SnC2O4 [C2/c] | r2SCAN+rVV10 | a: 10.26 angstrom | lattice parameter b: 5.425 angstrom | ρ_calc: 3.680 g cm⁻³ | nearest-neighbor distance averaged over all atoms: 1.391 angstrom | conventional unit cell angle β: 124.8 ° [experiment: a = 10.33, b = 5.48, c = 8.2 Å (powder X-ray diffraction, on the paper's own axes)]
PtCaN [P4_2/mmc] | DFT (PBEsol) | softest optical mode frequency at q = 0 (negative if unstable): 63.03 cm⁻¹ | ρph(300 K) in the ab plane: 3.541 μΩ·cm | ρph(300 K) along c: 128.6 μΩ·cm | electron-phonon coupling parameter: 0.127 | electron mean free path at room temperature: 27.66 nm
In4GaAs5 [Cm] | DFT (PBEsol) | mean atomic volume: 27.0 Å^3/atom
Al5InP4Sb2 [P3m1] | DFT (r2SCAN) | a: 4.060 angstrom | lattice constant c: 20.19 angstrom | ρ_calc: 3.557 g cm⁻³ | nearest-neighbor distance averaged over all atoms: 2.447 angstrom
LiAuCa [Cm] | HISS | electronic density of states near the Fermi level (within about 0.4 eV): 0.387 states/eV per atom
HgCaO2 [R-3m] | DFT (r2SCAN) (remark: without LO-TO splitting) | highest optical phonon frequency at Γ: 665 cm⁻¹
HfRb2Br4I2 [C2/m] | CAM-B3LYP | calculated energy gap: 6.86 eV
SiO2 [I4/m] | SevenNet-0+D3(BJ) (machine-learned potential) | mean atomic volume: 9.5 Å^3/atom [experiment: SiO2 (P3221): volume = 13.03 Å³/atom (diffraction)]